DFT results

formula, space group, case, observed, method, remark, result
EuCd2Sb2, P-3m1, at 6 GPa, -, RPBE, -, largest spin moment on one atom 7.009 μB
Pb2HgSeTe2, "P-3m1, #164", -, -, PBE, -, lowest optical phonon at the zone centre (negative if imaginary) 21.04 cm⁻¹
AgTaO3 (silver tantalate), "R-3c, #167", -, AgTaO3 (R3c): volume = 12.10 Å³/atom (diffraction), vdW-DF, -, volume 12.8 Å³/atom
ordered Sn0.25Ge0.75, "P-6m2, #187", -, -, PBEsol, -, volume 25.7 Å³/atom
Pb2ZrTiO6, Pmm2, +0.5% biaxial strain in the (010) plane, -, r2SCAN, -, volume 13.9 Å³/atom
Fe3NiB2, "Cmcm, #63", biaxially strained by -2% in the (001) plane, -, PBEsol, -, "density of states within about 0.4 eV of the Fermi level 0.851 states/eV per atom; spin polarisation near the Fermi level -19.63 %; largest spin moment on one atom 1.726 μB; energy relative to the unstrained cell 11.48 meV/atom; mean in-plane stress, positive in tension -10.49 GPa"
NaLiIn2Se4, "C222_1, #20", -, -, HSE06@PBE, -, computed smallest direct gap 2.326 eV
GaAlBAs3, P3m1, -, -, SevenNet-0 (machine-learned potential), -, energy of formation -0.12 eV/atom
TiTa2NbC4, "P2/m, #10", uniaxially strained by +1.6% along [010], -, MACE-MPA-0 (machine-learned potential), -, volume 11.1 Å³/atom
ZrNb7N8, "Pmmm, #47", -, -, MACE-MPA-0 (machine-learned potential), -, volume 11.2 Å³/atom
Ca2PdO3, Immm, -, -, MACE-MPA-0 (machine-learned potential), -, energy of formation -2.23 eV/atom
ordered MoS0.25Se1.75, "Cm, #8", biaxially strained by +2.4% in the (100) plane, -, PBE+D3(BJ), -, "hole mass (harmonic mean over directions) 0.763 m_e; energy relative to the unstrained cell 14.70 meV/atom; mean in-plane stress, positive in tension 5.007 GPa"
AgBiV4O12, "P-1, #2", -, -, PBE, doubtful, mean electron mass 3.29 m_e
InB3N2P2, "P3m1, #156", in the unit cell of GaB3N2P2, -, LDA, -, density of states within about 0.2 eV of the Fermi level 0.173 states/eV per atom
La4MnFe3Si4, P-4m2, -, -, PBEsol, -, density of states within about 0.4 eV of the Fermi level 0.931 states/eV per atom; spin polarisation near the Fermi level -18.81 %; largest spin moment on one atom 1.300 μB
YLuO3, "P-3m1, #164", biaxially strained by +0.5% in the (0001) plane, -, PBEsol, -, lattice constant a 3.602 Å; lattice constant c 11.35 Å; density 8.119 g/cm³; mean distance to the nearest neighbour 2.232 Å; shortest distance from Lu to its first shell of neighbours 2.152 Å; longest distance from Lu to its first shell of neighbours 2.494 Å
ordered Cd0.5Zn0.5Te, "P3m1, #156", -, -, SevenNet-l3i5 (machine-learned potential), -, energy of formation -0.45 eV/atom
La2NiIn5Ga5, "I-4m2, #119", -, -, optB86b-vdW, -, density of states within about 0.4 eV of the Fermi level 0.393 states/eV per atom
Y2InN3, "Immm, #71", -, -, PBE, -, mean electron mass 0.38 m_e
AuAlSe2, Pmn21, "+2.4% uniaxial strain along [100], other dimensions held", -, LDA, -, computed band gap 0.42 eV
α-cesium chloride, "Pm-3m, #221", biaxially strained by +1.5% in the (001) plane, "CsCl (Pm-3m): highest zone-centre phonon = 101 cm⁻¹ (film, far-infrared transmission)", LDA, without LO-TO splitting, top optical phonon 106 cm-1
rock-salt zinc oxide, -, -, "ZnO (wurtzite, P63mc): formation enthalpy = -83.2 kcal/mol, or -1.8 eV/atom", PBE+D3(BJ), -, energy of formation -1.34 eV/atom
ScBi2FeO6, R3, "+2.25% biaxial strain in the (0001) plane, other dimensions held", -, LAK, not the ground state, net moment 0.50 μB/atom
GaB2N2P, "Cm, #8", -, -, PW91, -, computed band gap 0.95 eV
YInAlN3, P3m1, -, -, PBE, -, density 6.246 g/cm³; mean distance to the nearest neighbour 2.256 Å; lattice constant a 3.263 Å; lattice constant c 7.863 Å; mean distance from the Y site to its 6 nearest neighbours 2.360 Å
Co3N, P6322, -, -, AM05, -, computed band gap 0.00 eV
ordered Si0.5Ge0.25Sn0.25, "P-4m2, #115", "ε_biax = +1.5% in the (001) plane, all other strains zero", -, HSE06, -, computed band gap 0.58 eV
ordered W0.25Mo0.75S2, "P-6m2, #187", uniaxially strained by +1.5% along [11-20], -, r2SCAN, doubtful, mean electron mass 0.62 m_e
ordered InSe0.5S0.5, "P-6m2, #187", -, -, rev-vdW-DF2, -, mean electron mass 0.09 m_e
BN (boron nitride), -, "atomically thin sheet, in-plane strain: +2.25%, biaxial", -, HSEsol, -, ionization energy 6.77 eV
Co7Ge2Si2, "P3m1, #156", -, -, LDA, -, volume 11.1 Å³/atom
HfSi2N4, "R3m, #160", -, -, GFN1-xTB (tight binding), -, computed band gap 1.41 eV